Crystal	Symmetry	Case	measured	Theory	Remark	Result
ordered In₀.₁₂₅Ga₀.₆₂₅Al₀.₂₅P	R3m, no. 160	-	-	DFT (PBEsol)	-	direction-averaged hole mass mh (harmonic mean) 0.342 m₀; VRH shear modulus G 47.35 GPa; E_Hill 119.2 GPa; elastic stiffness constant C11 153.0 GPa; elastic stiffness constant C12 50.21 GPa
CoSn₂	I4/mcm, no. 140	-	-	WC	-	average DOS within approximately ±0.4 eV of the Fermi level 0.576 states/eV per atom
Mo₂TiSi₃	Amm2, no. 38	uniaxially strained by -1.5% along [010]	-	DFT (PBEsol)	-	average DOS within approximately ±0.2 eV of the Fermi level 0.157 states/eV per atom; strain energy 3.185 meV/atom; applied uniaxial stress (σ > 0 for tension) -4.936 GPa
MgSn₈	I4/mmm, no. 139	-	-	DFT (PBEsol)	-	average DOS within approximately ±0.2 eV of the Fermi level 0.517 states/eV per atom
SrFe2C2	I4/mmm	-	-	HSE06 hybrid DFT	-	average DOS within approximately ±0.2 eV of the Fermi level 0.174 states/eV per atom; VRH shear modulus G 89.33 GPa; E_Hill 220.2 GPa; elastic stiffness constant C11 427.6 GPa; elastic stiffness constant C12 72.02 GPa; elastic stiffness constant C13 36.22 GPa
InZr₃	I4/mmm, no. 139	-	-	DFT (PBEsol)	-	frequency of the lowest Γ-point optical mode (negative values denote imaginary frequencies) 127.5 cm-1; basal-plane ρe-ph at 300 K 37.65 μΩ-cm; ρph(300 K) along c 88.66 μΩ-cm; λep 0.594; electron mean free path at 300 K 2.985 nm
Zn₂SiO₄	I4̄2d, no. 122	pressurized to 9 GPa	Zn2SiO4 (R-3) at ambient pressure: volume 12.42 Å³/atom (diffraction)	r2SCAN+D3(BJ)-ATM	-	volume 10.6 Å³/atom
Zr2N2S	P-3m1	-	-	PET-OMAD-S (machine-learned potential)	without LO-TO splitting	ω_max(Γ) 582 cm-1
HfZr2N	C2	-0.5% uniaxial strain along [100]	-	r2SCAN meta-GGA	-	average DOS within approximately ±0.2 eV of the Fermi level 0.443 states/eV per atom; strain energy 0.237 meV/atom; applied uniaxial stress (σ > 0 for tension) -0.878 GPa
BaSrTiS₄	P2₁/m, no. 11	-	-	HSE06 hybrid DFT	-	volume 27.4 Å³/atom
Ta₆AlGe	Pm3̄, no. 200	-	-	r2SCAN meta-GGA	-	average DOS within approximately ±0.2 eV of the Fermi level 1.196 states/eV per atom
Cd3Nb2O8	C2/m	-	-	r2SCAN meta-GGA	-	direction-averaged hole mass mh (harmonic mean) 2.030 m₀
Mg₄SnZnO₆	P3̄m1, no. 164	-	-	DFT (PBEsol)	-	transverse wave speed cT in a polycrystalline solid 3.735 km s⁻¹; Debye temperature from elastic wave velocities 569.4 K
Pt₃Ru₃GeSi₂	P6̄2m, no. 189	-	-	DFT (PBEsol)	without LO-TO splitting	ω_max(Γ) 444 cm-1
Pt₄NbV₃	I4/mmm, no. 139	-	-	HSE12	-	average DOS within approximately ±0.2 eV of the Fermi level 0.431 states/eV per atom
Mo₂ReSSe₅	Cm, no. 8	-	-	optB86b-vdW	-	average DOS within approximately ±0.2 eV of the Fermi level 0.530 states/eV per atom
NaScOsH₆	F4̄3m, no. 216	-	-	DFT (PBEsol)	-	enthalpy of formation -0.47 eV/atom
In2SrCl2Br2	C2/m	-	-	rVV10	-	computed Eg 2.56 eV
KIBr₂	P6₃/mmc, no. 194	-	-	SevenNet-l3i5 (machine-learned potential)	-	elastic stiffness constant C11 6.86 GPa; elastic stiffness constant C12 4.68 GPa; elastic stiffness constant C13 7.66 GPa; elastic stiffness constant C33 19.04 GPa; elastic stiffness constant C44 0.24 GPa
NaClF₆	R3̄, no. 148	-	-	PET-MAD-S 1.6 (machine-learned potential)	-	enthalpy of formation -1.19 eV/atom
Au₅Se	P6̄2m, no. 189	-	-	DFT (PBEsol)	-	volume 17.5 Å³/atom
ordered BeSn₀.₅Ge₀.₅P₂	I4̄, no. 82	ε_biax = -1.5% in the (001) plane, all other strains zero	-	PET-OMat-S+D3(BJ) (machine-learned potential)	-	frequency of the lowest Γ-point optical mode (negative values denote imaginary frequencies) 112.5 cm-1
La₂YO₃	P3̄m1, no. 164	+1.2% equibiaxial strain in (0001)	-	r2SCAN meta-GGA	without LO-TO splitting	ω_max(Γ) 373 cm-1
2H-CuAlO2	P63/mmc	-3.6% biaxial strain in the (11-20) plane, other dimensions held	unstrained CuAlO2 (R-3m): electronic permittivity 5.1 (single crystal, in the basal plane, fit to refractive-index dispersion from interference fringes)	PBEsol+D3(BJ)	-	one-third of the trace of the high-frequency dielectric tensor 5.783; polarization-averaged long-wavelength refractive index 2.405